Formula; Space group; Case; Theory; Remark; Result; experiment
Bi2 Mg1 O6(100) surface; P42/mnm; 9.7 Å film; r2SCAN0; -; calculated band-gap energy 2.78 eV; bulk Bi2 Mg1 O6 (P42/mnm): band gap = 1.8 eV (powder, optical band gap)
W2MoSi6; Fmmm; -; rev-vdW-DF2; doubtful; average DOS within approximately ±0.2 eV of the Fermi level 0.080 states/eV per atom; -
Se4 Ta1 Te4 W3; P3m1; Sb_Te (site 2 of 4), 1 in 12; rVV10; -; substitution energy 1.09 eV; -
ordered Mo0.5W0.5IrO4; P-1; -; PBEsol; -; atomic volume 11.0 Å³ per atom; -
Sn2ZrPtS4Se4; -; neutral Sn-on-Se antisite (next to 1 Pt and 2 Sn) in a sheet, 36-atom cell; r²SCAN; -; "thickness d from the bottommost to the topmost atom 4.092 Å; mean outward NN displacement Δr around the defect -0.020 Å; displacement d_max of the most displaced host atom 0.611 Å"; -
As1 Ga1 In2 Sb2(010) surface; Cm; 6.7 Å film; PBE; -; surface formation energy 0.42 J/m²; -
3R-MoSe2; R3m; nanosheet, 4 layers; rVV10; doubtful; EA 4.31 eV; -
Au3 Zn1(111) surface; Pm-3m; 9.3 Å film; PBEsol; -; "mean NN distance 2.824 Å; slab thickness between the outermost nuclei 7.042 Å; shortest nearest-neighbor distance 2.813 Å"; -
Ag2CoSn; F-43m; (110) surface, 4.5 Å film; PBEsol; -; "average DOS within approximately ±0.2 eV of the Fermi level 1.080 states/eV per atom; spin polarization ratio near the Fermi energy -45.25 %; maximum local spin moment 1.091 μB"; -
SbSI; Pnma; -; r2SCAN+rVV10; doubtful: it includes the strain energy of another functional's geometry; heat of formation -0.53 eV/atom; SbSI (phase not stated): formation enthalpy = -25.4 kcal/mol (vapour pressure measurement)
ordered Mg0.75Zn0.25O; R-3m; -; PBE; -; "calculated largest spacing between adjacent energy levels near the Fermi level 3.339 eV; calculated energy gap between occupied and unoccupied states 3.339 eV"; -
Cr1 Li2 O3; C2/c; -; PBE; -; "cell parameter a 9.022 Å; lattice parameter b 5.796 Å; lattice constant c 5.319 Å; density 3.095 g/cm3; mean NN distance 1.851 Å; angle β between the conventional lattice vectors a and c 118.5 deg"; -
γ-P3N5(100) surface; Imm2; 5.2 Å film; PBE+D4; -; surface formation energy 2.30 J/m²; -
C1 O1 S1 Si2; Cc; -; PBE; -; Si–neighbour distance averaged over the 2 closest atoms 1.728 Å; -
delafossite LaCuO2(11-20) surface; R-3m; 7.7 Å film; HSE06; -; calculated band-gap energy 3.42 eV; -
N2 Si1 Zn1; R3m; B_Si, 14.3% B; mBJ; -; "calculated largest spacing between adjacent energy levels near the Fermi level 1.631 eV; calculated energy gap between occupied and unoccupied states 0.000 eV"; -
La1 O1 Sb1 Zn1(100) surface; P4/nmm; 8.5 Å film; PBE; -; EA 2.49 eV; -
Ag3 Cl4 Cs1; Pm-3m; -; MACE-MPA-0 (machine-learned potential); -; "arithmetic mean of the Voigt and Reuss shear moduli 7.15 GPa; polycrystalline Young's modulus (Hill) 19.59 GPa; highest Gamma-point phonon wavenumber of the calculated cell 253.4 cm⁻¹; Poisson's ratio νH in the Hill approximation 0.370; longitudinal acoustic velocity (polycrystalline average) 2.778 km/s; vt (polycrystal) 1.263 km/s"; -
O2 Zr1(100) surface; Pca21; 13.1 Å film; r²SCAN; -; surface formation energy 1.49 J/m²; O2 Zr1 (monoclinic, P21/c): mean surface energy = 2.9 J/m² (surface enthalpy, hydrated surface, averaged over facets, calorimetry on nanoparticles)
ordered Mg0.5Zn0.5O(010) surface; Cm; 6.5 Å film; PBEsol; -; ionization energy 5.73 eV; -
In1 N3 Sc2(10-10) surface; P-3m1; 8.4 Å film; PBEsol; -; EA 3.46 eV; -
rock-salt PbSe; Fm-3m; (110) surface, 8.6 Å film; PBE+SOC; -; ionization energy 4.53 eV; -
Al4 N6 Sc1 Y1; Cm; -; PBEsol0; -; "calculated largest spacing between adjacent energy levels near the Fermi level 4.528 eV; calculated energy gap between occupied and unoccupied states 4.528 eV"; -
ordered Cd0.75Zn0.25S0.5Se0.5(010) surface; Cm; 6.3 Å film; PBE; -; EA 4.10 eV; -
ordered AlP0.5As0.5; P3m1; Va_As^0 (site 2 of 3), 48-atom cell; r²SCAN; doubtful: the moment doesn't fit the electron count, so bands are partly filled on this k-mesh; "total magnetic moment per cell 0.778 μB; maximum local spin moment 0.060 μB"; -
2H-SnS2; -; nanosheet, 2 layers; PBE+D3(BJ); -; ionization energy 6.72 eV; SnS2 (P-3m1): ionisation energy = 6.44 eV (single crystal, 300 K, slight surface contamination, possible band bending, XPS)
ordered PbS0.5Se0.5(100) surface; P4/nmm; 8.5 Å film; r²SCAN; -; calculated direct gap Eg,dir 1.486 eV; bulk PbS0.5Se0.5 (alloy, Fm-3m): band gap = 0.33 eV (300 K)
Ge1 N8 Pb1 Si3 Sn1; Pm; -; PBE; -; "density 5.467 g/cm3; mean NN distance 1.812 Å; cell parameter a 7.984 Å; lattice parameter b 3.129 Å; lattice constant c 8.118 Å; angle β between the conventional lattice vectors a and c 117.0 deg"; -
B2 Fe1 Ni1; Pmn21; -; SCAN; -; average DOS within approximately ±0.4 eV of the Fermi level 0.394 states/eV per atom; -
body-centered cubic Nb; -; -; PBEsol; -; "average DOS within approximately ±0.2 eV of the Fermi level 1.525 states/eV per atom; mean Fermi speed 5.565 10⁵ m/s"; -
Mo1 S4 Ta1; Pm; nanosheet, 2 layers; PBE+D3(BJ); -; cleavage energy Ecl 0.60 J/m²; -
CsKPO3F; Pnma; -; r²SCAN; -; heat of formation -2.63 eV/atom; -